With r2SCAN, we obtain for Li2BaI4 in I-42d a K0 of 17 GPa.

Calculations on a (3 1 0)-oriented surface of Zn2Sn2As3P in C2 with r2SCAN+rVV10 yield a surface energy per unit area of 0.91 J/m2.

Calculations on chalcopyrite lithium indium telluride in I-42d with r2SCAN, of the electrons alone, at long wavelengths yield a birefringence magnitude of 0.081 and a refractive index (RI) of 2.537.

With r2SCAN, we obtain for a (2 0 -1)-oriented surface of β-yttrium disilicate a surface energy per unit area of 1.24 J/m2.

Calculations on lanthanum zinc titanate in P2_1/c with PBEsol yield a theoretical density of 6.65 g/cm³ and a formation energy with respect to competing phases of 5 meV/atom.

Calculations on pyrochlore Y2Ge2O7 in Fd-3m (temperature: 300) with HSE06 yield a κL,c (300 K, BTE, HSE06) of 6.33 W/mK.

With an optimally tuned hybrid (PBE-based), we obtain for Zn3WN4 in Pmn2_1 a tuned fraction of short-range exact exchange of 17.1 % and a spread of the Wannier function used for tuning of 1.71 Å².

With r2SCAN, we obtain for lithium disilicate in Ccc2 a cell volume per atom of 11.3 Å^3/atom. Experimentally, it has a volume of 11.23 Å³/atom (293 K, diffraction).

With r2SCAN+rVV10, we obtain for the (100) surface of HfTaSe4 in C2/m a surface energy per unit area of 0.18 J/m2.

With r2SCAN, we obtain for a (0001)-oriented surface of Hf3MoZn2 in P-3m1 a surface energy per unit area of 2.08 J/m2.

With r2SCAN, we obtain for Y2ZnAl3 in Fmmm a cell volume per atom of 20.8 Å^3/atom.

With r2SCAN, we obtain for ZnGeAsP in Cc a cell volume per atom of 21.2 Å^3/atom.

Calculations on Pd3Ge in I4/mcm with r2SCAN+rVV10 yield a median-to-maximum ratio of the plasma frequencies along the three principal axes of 1, a solar absorptivity of a planar surface of 38 %, a T_vis (daylight, 10 nm thick film) of 17 %, a quasi-static Q_LSPR (−ε1/ε2) at 633 nm of 0.11, a spectral reflectance at 633 nm of 62 % and a reflectance contrast between polarisations at 633 nm of 1 points.

With strained cells' stresses (r2SCAN+rVV10), we obtain for Pb3SnTe4 in R-3m (temperature: 600, bands: hse06, carriers: holes, doping: 19) a longitudinal modulus M passed to AMSET of 83 GPa.

Calculations on CuZn3GaS5 in P1 with r2SCAN yield a theoretical density of 4.23 g/cm³, a formation energy with respect to competing phases of 12 meV/atom and an E_coh per atom of 3.44 eV/atom.

Calculations on half-Heusler LiMgBi in F-43m with at 0 K, r2SCAN yield a largest component of the clamped Pockels tensor of 4.72 pm/V, a highest ratio of constant-strain n³r to relative permittivity along the field of 9.97 pm/V and a clamped n³r along the optimal direction of 145.6 pm/V.

Calculations on a (0 1 3)-oriented surface of InGaAsP in I2_12_12_1 with r2SCAN+rVV10 yield a surface energy per unit area of 0.95 J/m2.

Calculations on CaRuO4 in P-1 with r2SCAN yield an E_f of -1.81 eV/atom.

Calculations on ordered InAs0.5P0.5 in P-4m2 with r2SCAN+rVV10 yield a theoretical density of 5.20 g/cm³, a formation energy with respect to competing phases of 5 meV/atom and an E_coh per atom of 3.33 eV/atom.

With r2SCAN, we obtain for Mn5O8 in C2/m a phonon mean-free-path at a normalised accumulated thermal conductivity of 0.5 at 300 K (Peierls–Boltzmann equation, r²SCAN) of 46.2 nm and a four-phonon scattering fraction for heat-carrying modes at 300 K from the Boltzmann transport equation with r2SCAN of 5.7 %.

Calculations on Ca2FeSbO6 in P21/m with Boltzmann equation in r2SCAN yield a relative coherence contribution to the lattice thermal conductivity at 300 K (BTE, r2SCAN) of 13.38 % and a r2SCAN Boltzmann-equation mean phonon linewidth relative to frequency at 300 K of 2.46 %.

Calculations on Ac3Al2Sn2 in Immm with r2SCAN+rVV10 yield a net magnetic moment μ of 0.00 μ_B/atom.

Calculations on KGe2N3 in Cmc2_1 with r2SCAN yield a K0 of 157 GPa.

Calculations on the (111) surface of Y5Cd4Al in P4/mmm with r2SCAN yield a surface energy per unit area of 1.17 J/m2.